Calculations on Zr substituting for Ca (6-fold site) in Ca4IrO6 (space group R-3c) (1 in 16) with sX-LDA yield a calculated largest energy gap near the Fermi level of 2.395 eV, a calculated E_LUMO − E_HOMO of 1.205 eV, a M_tot per cell of 2 μ_B and a maximum site-projected spin moment of 0.783 μ_B.
With HSE, we obtain for Ga substituting for Zn in ZnSiO3 (space group Pnc2) (1 in 8) a calculated largest energy gap near the Fermi level of 3.895 eV and a calculated E_LUMO − E_HOMO of 0.000 eV.
Calculations on AgZnPO4 (silver zinc phosphate) (space group I-4) with HSE yield a calculated largest energy gap near the Fermi level of 3.776 eV and a calculated E_LUMO − E_HOMO of 3.776 eV.
Calculations on BaCuSi2P3 (space group P21/m) with DFT-LDA yield a calculated largest energy gap near the Fermi level of 0.495 eV and a calculated E_LUMO − E_HOMO of 0.495 eV.
Calculations on ordered In0.25Al0.75As (space group P3m1) with HSE yield a calculated largest energy gap near the Fermi level of 1.836 eV and a calculated E_LUMO − E_HOMO of 1.836 eV.
With r²SCANh, we obtain for hexagonal diamond silicon (space group P6_3/mmc) a calculated largest energy gap near the Fermi level of 1.047 eV and a calculated E_LUMO − E_HOMO of 1.047 eV. As measured, it has a band gap of 1.2 eV (4-layer polytype, optical transmission).
Calculations on the neutral point defect v_Br (site 3 of 3) in Li2TlMnBr6 (space group P-1) (30-atom cell) with B1WC yield a calculated largest energy gap near the Fermi level of 1.673 eV, a M_tot per cell of 13 μ_B and a maximum site-projected spin moment of 4.495 μ_B.
With DD-RSH-CAM, we obtain for the point defect Cd_Fe in tavorite-type FeSO4F (space group C2/c) (1 in 4) (remark: not the ground state) a calculated largest energy gap near the Fermi level of 5.365 eV, a calculated E_LUMO − E_HOMO of 0.652 eV, a M_tot per cell of 16 μ_B and a maximum site-projected spin moment of 4.450 μ_B.
Calculations on KNa2BiBr6 (space group R3) with LC-ωPBE yield a calculated largest energy gap near the Fermi level of 9.151 eV and a calculated E_LUMO − E_HOMO of 9.151 eV.
Calculations on ordered Sn0.125Ge0.875Se0.125Te0.875 (space group P1) with B1WC yield a calculated largest energy gap near the Fermi level of 0.541 eV and a calculated E_LUMO − E_HOMO of 0.541 eV.
With HSE, we obtain for the point defect Re_Cu in BaCu2O2 (space group I4_1/amd) (25% Re) a calculated largest energy gap near the Fermi level of 1.784 eV and a calculated E_LUMO − E_HOMO of 1.784 eV.
With TPSSh, we obtain for the neutral point defect v_Te (site 1 of 3) in Sr2GeTe4 (space group Ama2) (28-atom cell) a calculated largest energy gap near the Fermi level of 1.149 eV and a calculated E_LUMO − E_HOMO of 1.149 eV.
With HISS, we obtain for CsSrF3 (cesium strontium fluoride) (space group P4/mbm) a calculated largest energy gap near the Fermi level of 9.501 eV and a calculated E_LUMO − E_HOMO of 9.501 eV.
With rVV10, we obtain for the neutral point defect v_Se (site 2 of 6) in ordered GaTe0.125Se0.75S0.125 (space group P3m1) (48-atom cell) a calculated largest energy gap near the Fermi level of 0.232 eV and a calculated E_LUMO − E_HOMO of 0.232 eV.
Calculations on Hg5O4Cl2 (space group Ibam) with HSE yield a calculated largest energy gap near the Fermi level of 1.428 eV and a calculated E_LUMO − E_HOMO of 1.428 eV.
With HSEsol, we obtain for 2H-ScCuO2 (space group P6_3/mmc) a calculated largest energy gap near the Fermi level of 3.637 eV and a calculated E_LUMO − E_HOMO of 3.637 eV. In experiments on ScCuO2 (phase not stated), the optical gap is 3.3 eV.
Calculations on the point defect Hg_Zn in hexagonal zinc telluride (space group P6_3mc) (1 in 18) with vdW-DF3-opt1 yield a calculated largest energy gap near the Fermi level of 0.939 eV and a calculated E_LUMO − E_HOMO of 0.939 eV. Experiment gives ZnTe (P63mc) a band gap of 2.3 eV (nanostructure, micro-photoluminescence of single nanowires at room temperature).
Calculations on chalcopyrite zinc tin arsenide with HSE12 yield a calculated largest energy gap near the Fermi level of 1.040 eV and a calculated E_LUMO − E_HOMO of 1.040 eV. In the lab, ZnSnAs2 (I-42d) shows a band gap of 0.73 eV (chalcopyrite, 300 K).
Calculations on the point defect Pb_In in InGaAl4Sb6 (space group Pm) (1 in 4) with r²SCAN+rVV10 yield a calculated largest energy gap near the Fermi level of 0.583 eV and a calculated E_LUMO − E_HOMO of 0.000 eV.
Calculations on BiTaO4 (space group P-1) with DD-RSH-CAM yield a calculated largest energy gap near the Fermi level of 4.951 eV and a calculated E_LUMO − E_HOMO of 4.951 eV. When BiTaO4 (P-1) is measured, the band gap is 3.06 eV (powder, UV-vis diffuse reflectance).
With HSE, we obtain for the point defect Te_S in Ag2HgSiS2Se2 (space group Fmm2) (1 in 8) a calculated largest energy gap near the Fermi level of 0.951 eV and a calculated E_LUMO − E_HOMO of 0.951 eV.
With HSE, we obtain for the point defect P_Ga in hexagonal YGaO3 (space group P6_3cm) (1 in 6) a calculated largest energy gap near the Fermi level of 3.443 eV and a calculated E_LUMO − E_HOMO of 3.443 eV.
With DD-r²SCANH, we obtain for rutile tin dioxide a calculated largest energy gap near the Fermi level of 3.712 eV and a calculated E_LUMO − E_HOMO of 3.712 eV. When it is measured, the band gap is 3.6 eV (n-type).
With HSE, we obtain for the neutral point defect v_P (site 3 of 8) in ordered In0.375Ga0.125Al0.5P (space group Pm) (32-atom cell) a calculated largest energy gap near the Fermi level of 1.013 eV and a calculated E_LUMO − E_HOMO of 0.000 eV.